At the DFT (PBEsol) level, RbKCaSnO4 (P2/m) shows a calculated band gap Eg of 2.14 eV.
According to PBEsol+D3(BJ), Ag2In (C2/m) (using the Mg2In cell parameters) has a calculated band gap Eg of 0.00 eV.
According to DD-RSH-CAM, InGaS3 (Cmc2_1) has a calculated band gap Eg of 3.20 eV. In experiments on InGaS3 (P61), the band gap is 2.73 eV (imaging spectroscopic ellipsometry).
According to r2SCAN+rVV10, ZrTiSi (P-62m) has a calculated band gap Eg of 0.00 eV.
At the DFT-LDA level, ScAlTa2O8 (Imm2) shows a calculated band gap Eg of 2.68 eV.
At the HSE06 hybrid DFT level, Au2ZnSiTe4 (I-42m) shows a calculated band gap Eg of 0.29 eV.
At the HISS level, SrAlSi (Cmcm) (using the CaAlSi cell parameters) shows a calculated band gap Eg of 0.00 eV. Measurements on unstrained SrAlSi (phase not stated) find a band gap of 0 eV (a metal, no gap).
At the LDA+SOC level, Al2AsSb (P3m1) (remark: doubtful: the gap is so narrow that the bands may be crossed or inverted) shows a calculated band gap Eg of 0.09 eV.
According to CAM-B3LYP, Rb2AuI (Cmcm) has a calculated band gap Eg of 4.17 eV.
At the DD-RSH-CAM level, Ca3MgF8 (Immm) (using the MgCd3F8 cell parameters) shows a calculated band gap Eg of 13.60 eV.
At the DFT (PBEsol) level, Ga3AlBN5 (R3m) shows a calculated band gap Eg of 2.41 eV.
According to DD-r2SCANH, RbAuC2 (P4/mmm) has a calculated band gap Eg of 3.89 eV.
At the WC level, InCu2Bi (Pmmn) shows a calculated band gap Eg of 0.00 eV.
At the PBEsol+D3 level, rock salt strontia (Fm-3m) ((110) biaxial strain, ε = -1.2%) shows a calculated band gap Eg of 3.08 eV. In the lab, unstrained SrO (Fm-3m) shows a band gap of 5.7 eV.
According to HSE06 hybrid DFT, Mg2Cd3SSe4 (R3m) (+1.5% biaxial strain in the (0001) plane) has a calculated band gap Eg of 2.04 eV.
According to r2SCANh, SnSi2 (I4_1/amd) has a calculated band gap Eg of 0.69 eV.
At the HSE12s level, CaAgI5Br (P1) shows a calculated band gap Eg of 0.00 eV.
According to HSE06 hybrid DFT, Ca2CdSi (Fm-3m) has a calculated band gap Eg of 0.00 eV.
According to DFT (PBEsol), LuNi4Ge (F-43m) (on the lattice of LuNi4Sn) has a calculated band gap Eg of 0.00 eV.
According to HSE06 hybrid DFT, hexagonal InGaO3 has a calculated band gap Eg of 3.25 eV. When InGaO3 (β-Ga2O3 type, C2/m) is measured, the band gap is 3.3 eV (approximate).
According to HSE06 hybrid DFT, Ba3HfTiSnO9 (P3m1) has a calculated band gap Eg of 4.58 eV.
According to HSE06 hybrid DFT, AgMnO2 (P2/c) (using the NaMnO2 cell parameters) has a calculated band gap Eg of 2.49 eV. Experiment gives unstrained AgMnO2 (C2/m) a band gap of 1.43 eV (powder, indirect optical transition).
At the BLYP level, Sr2Zn3 (Immm) shows a calculated band gap Eg of 0.00 eV.
According to HSE06 hybrid DFT, Co4Ni4As3P (I4mm) has a calculated band gap Eg of 0.00 eV.